## pyrochlore Y₂Ti₂O₇
HSE06 hybrid DFT results
isotropic shear modulus: 113 GPa
isotropic Young's modulus: 287 GPa
isotropic Poisson's ratio: 0.269
elastic constant C11: 371 GPa
elastic constant C12: 125 GPa
elastic constant C13: 125 GPa
experimental value: C11 329.5 GPa (single crystal, resonant ultrasound spectroscopy)

## powellite (CaMoO₄)
PBE+U results
electronic permittivity: 3.88

## I4 Se1 Tl6 [P4/mnc]
r²SCANh results
volume: 39.2 Å³ per atom
experimental value: volume 37.04 Å³/atom (diffraction)

## C2 Cr3 [Pnma]
HSE06+D3 results
volume: 8.9 Å³ per atom
experimental value: volume 9.02 Å³/atom (diffraction)